Simulation summary

Crystal & Space group & Case & Theory & Result & experiment \\
\hline
Fe$_3$PtB$_4$ & Imm2 & at the lattice parameters of Fe$_3$NiB$_4$ & DFT-PBEsol & DOS near E$_F$ (about ±0.2 eV) 0.587 states/eV per atom; near-E$_F$ spin polarization -53.61 %; maximum local spin moment 1.104 Bohr magnetons & - \\
WN & P6$_3$/mmc & - & DFT-r2SCAN & DOS near E$_F$ (about ±0.2 eV) 0.379 states/eV per atom & - \\
TaWMoN$_3$ & R3 & - & DFT-PBEsol & DOS near E$_F$ (about ±0.2 eV) 0.478 states/eV per atom; Drude plasma energy ħω_p averaged over directions 6.252 eV; ω$_p$ (basal plane) 6.018 eV; unscreened plasma frequency along c 6.694 eV; bulk resistivity × MFP, directional mean 7.273 10⁻¹⁶ Ω m²; ab-plane ρ × λ 7.701 10⁻¹⁶ Ω m² & - \\
TiMo & P4/mmm & at the lattice parameters of TiAl & DFT-PBE & DOS near E$_F$ (about ±0.2 eV) 1.571 states/eV per atom; average electron speed at the Fermi level 3.708 10⁵ m/s; Drude plasma energy ħω_p averaged over directions 6.684 eV; ω$_p$ (basal plane) 6.793 eV; unscreened plasma frequency along c 6.460 eV; bulk resistivity × MFP, directional mean 5.096 10⁻¹⁶ Ω m² & - \\
Ge$_2$SbGaTe$_5$ & P3m1 & - & DFT-PBEsol & DOS near E$_F$ (about ±0.2 eV) 0.297 states/eV per atom & - \\
CoAl$_2$ & Cmmm & at 15 GPa & DFT-PBE & DOS near E$_F$ (about ±0.2 eV) 0.373 states/eV per atom & - \\
body-centered cubic Ti & - & - & DFT (LDA) & DOS near E$_F$ (about ±0.2 eV) 2.008 states/eV per atom; average electron speed at the Fermi level 3.265 10⁵ m/s & - \\
L10 NiPt & P4/mmm & - & revPBE & DOS near E$_F$ (about ±0.2 eV) 1.492 states/eV per atom; average electron speed at the Fermi level 3.252 10⁵ m/s; near-E$_F$ spin polarization -65.14 %; maximum local spin moment 0.789 Bohr magnetons & Ni0.5Pt0.5 (alloy, Fm-3m): ordered moment 0.28 μB (for Ni, magnetic diffuse neutron scattering) \\
Nb$_3$W$_2$Mo$_2$ & Fmm2 & +2.25% (001) biaxial strain, out-of-plane dimension fixed & DFT-r2SCAN & DOS near E$_F$ (about ±0.2 eV) 0.695 states/eV per atom; energy difference ΔE with respect to the unstrained lattice 25.53 meV atom⁻¹; ⟨σ$_∥$⟩ (tension positive) 10.76 GPa & - \\
ReSSe & - & sheet & DFT-r2SCAN & DOS near E$_F$ (about ±0.2 eV) 0.689 states/eV per atom & - \\
ordered Na$_{0.5}$Li$_{0.5}$FeP & P4mm & (001)-plane biaxial strain: -0.5% & DFT-PBEsol & DOS near E$_F$ (about ±0.2 eV) 0.455 states/eV per atom; energy difference ΔE with respect to the unstrained lattice 0.425 meV atom⁻¹; ⟨σ$_∥$⟩ (tension positive) -0.911 GPa & - \\
Fe$_4$Co$_3$Ni & I4/mmm & (100)-plane biaxial strain: -1.2% & rVV10 & DOS near E$_F$ (about ±0.2 eV) 1.074 states/eV per atom; near-E$_F$ spin polarization -73.43 %; maximum local spin moment 2.692 Bohr magnetons & - \\
Pb2FeNbO6 & P4/mmm & - & DFT-PBEsol & DOS near E$_F$ (about ±0.2 eV) 0.321 states/eV per atom; near-E$_F$ spin polarization -48.96 %; maximum local spin moment 2.927 Bohr magnetons & PbFe0.5Nb0.5O3 (alloy, rhombohedral perovskite, R3): ordered moment 0.8 μB (polycrystal, for Fe, 77 K, neutron diffraction) \\
MoNiSi & F$\bar{4}$3m & - & DFT-PBEsol & DOS near E$_F$ (about ±0.2 eV) 1.078 states/eV per atom; average electron speed at the Fermi level 2.106 10⁵ m/s; near-E$_F$ spin polarization 19.09 %; maximum local spin moment 0.727 Bohr magnetons & - \\
Hf$_3$N$_2$ & R3m & - & vdW-DF-C09 & DOS near E$_F$ (about ±0.2 eV) 0.572 states/eV per atom & - \\
AlBP$_2$ & P$\bar{3}$m1 & at the lattice parameters of AlBAs$_2$ & PBE+D3(BJ) & DOS near E$_F$ (about ±0.2 eV) 0.342 states/eV per atom & - \\